Calculated properties

formula	space group	system	functional	remark	atomic volume [A^3/atom]	expt.
RbAsF4	C2, no. 5	-	DFT (r2SCAN)	-	18	-
NbS	P-6m2	-	BEEF-vdW	-	16	volume 15.55 Å³/atom (diffraction)
Co2Pt	P-3m1, no. 164	(0001) plane strained biaxially by +1%	r2SCAN-L	-	13	-
Ge6SSe4Te	P3m1, no. 156	-	rSCAN	-	24	-
YMnC	P4_2/mmc, no. 131	-	DFT-PBEsol	not the ground state	15	-
C2P4O4Se3	C2/c, no. 15	-	r2SCAN+D3(BJ)	-	19	-
Au3Cu	Pm-3m	+2% biaxial strain in the (110) plane	EAM (force field)	-	16	unstrained Au3Cu (Pm-3m): volume 15.58 Å³/atom (diffraction)
Nb8Ru	I4/mmm, no. 139	+1% [100] uniaxial strain	DFT-PBEsol	-	17	-
YRhH6	R-3m, no. 166	-	SevenNet-0 (machine-learned potential)	-	9	-
Rh3Ni3Ru2Al8	P4/mmm	+1% biaxial strain in the (001) plane	hybrid DFT (HSE06)	-	13	-
Fe8Pt6CoPd	P-1, no. 2	pressure: 5 GPa	DFT-PBEsol	-	13	-
CuH3NBr	P2_1, no. 4	-	DFT-PBEsol	-	12	-
CaAg2GeS3Se	P2_1, no. 4	-	DFT-PBEsol	-	23	-
CuGe4Se3Te2	I4mm	at 2 GPa	DFT (r2SCAN)	-	22	-
MoRu6Co3	P3m1	+3% biaxial strain in the (10-10) plane	DFT (r2SCAN)	-	14	-
Zn2La	Fd-3m	-	DFT-PBEsol	-	20	Zn2La (Imma): volume 23.00 Å³/atom (diffraction)
C6N4	P21/c	-	HSE06+D3	-	16	-
La3CuPbS7	P6_3, no. 173	-	DFT (r2SCAN)	-	24	-
H2CdF4	C2/m, no. 12	-	rev-vdW-DF2	-	11	-
Y4Ag3Zn	P4/mmm, no. 123	(001) plane strained biaxially by +1%	PET-MAD-S 1.6 (machine-learned potential)	-	24	-
Rb3TaTe4	I-43m, no. 217	-	PET-OMat-S (machine-learned potential)	-	45	-
Cd2AsCl	R3m, no. 160	-	DFT-PBEsol	-	29	-
C16H10ZnN4O2	P-1, no. 2	-2.4% [100] uniaxial strain	rVV10	-	10	-
PtNi	R-3m, no. 166	moments aligned ferromagnetically	DFT-PBEsol	-	13	-
Pd9NiAg2	P4/mmm, no. 123	(001) plane strained biaxially by -1%	DFT-PBEsol	-	14	-
Nb3Cr2Mo3	Immm, no. 71	-	hybrid DFT (HSE06)	-	15	-
orthorhombic CsPbBr3	Pnma, no. 62	-	DFT-PBEsol	-	37	volume 39.66 Å³/atom (293 K, diffraction)
Fe3B	I-42m	-3.6% biaxial strain in the (100) plane	hybrid DFT (HSE06)	doubtful	10	-
LiCdCl3	C2/m, no. 12	-	optB88-vdW	-	25	-
ε-Ag3Sn	-	(100) plane strained biaxially by -1%	DFT-PBEsol	-	18	unstrained Ag3Sn (Pmmn): volume 18.49 Å³/atom (diffraction)
Tl2MnSnTe4	I-42m	-	MACE-MPA-0 (machine-learned potential)	-	34	volume 31.72 Å³/atom (175 K, diffraction)
In2Ge2O7	Fd-3m, no. 227	(111) plane strained biaxially by -0.75%	PET-OMAD-S (machine-learned potential)	-	10	unstrained In2Ge2O7 (C2/m): volume 12.73 Å³/atom (300 K, diffraction)